Formula; Space group; Case; Theory; Remark; Average volume per atom [Å^3/atom]; measured
tetragonal InAlN2; P-4m2; -; PET-OMat-S+D3(BJ) (machine-learned potential); -; 13; -
CsCl-type ZnTi; -; -; MACE-MPA-0 (machine-learned potential); -; 15; -
InAgCs2Cl6 double perovskite; -; -; DFT-PBE; -; 30; volume = 28.68 Å³/atom (213 K, diffraction)
monoclinic AlGaSc2Se6; Cm; -; DFT-PBEsol; -; 23; -
rhombohedral Al3In2N5; R3m; (0001)-plane biaxial strain: -1%; PET-MAD-S 1.6+D3(BJ) (machine-learned potential); -; 12; -
trigonal GeHfCSn; P3m1; -; DFT-PBEsol; -; 19; -
tetragonal TiZrN2; P4/mmm; -; MACE-MPA-0 (machine-learned potential); -; 11; -
cubic K3As; Fm-3m; (110)-plane biaxial strain: -1%; PET-OMat-S (machine-learned potential); -; 34; unstrained K3As (P63/mmc): volume = 36.99 Å³/atom (diffraction)
monoclinic Ta2LuYO8; C2; (001)-plane biaxial strain: -1.2%; DFT-r2SCAN; -; 12; -
HgIn2Se4; I-4; -1.5% biaxial strain in the (001) plane; PET-MAD-S 1.6 (machine-learned potential); -; 29; unstrained HgIn2Se4 (I-4): volume = 28.00 Å³/atom (diffraction)
hexagonal Al3ScC3; P6_3/mmc; -; DFT-r2SCAN; -; 12; volume = 11.68 Å³/atom (diffraction)
tetragonal AgSrSeBr; P4/nmm; -; DFT-PBE; -; 27; -
orthorhombic MnCrCuO4; Imma; -; PBE+U; -; 11; -
trigonal Pr2O3; P-3m1; -; DFT-PBEsol; -; 14; Pr2O3 (P321): volume = 15.40 Å³/atom (diffraction)
MnSn2; Fddd; -; DFT-r2SCAN; "not the ground state; doubtful"; 22; MnSn2 (I4/mcm): volume = 19.94 Å³/atom (157 K, diffraction)
rhombohedral Ag2SeP; R-3m; under 2.5 GPa; DFT-PBEsol; -; 18; -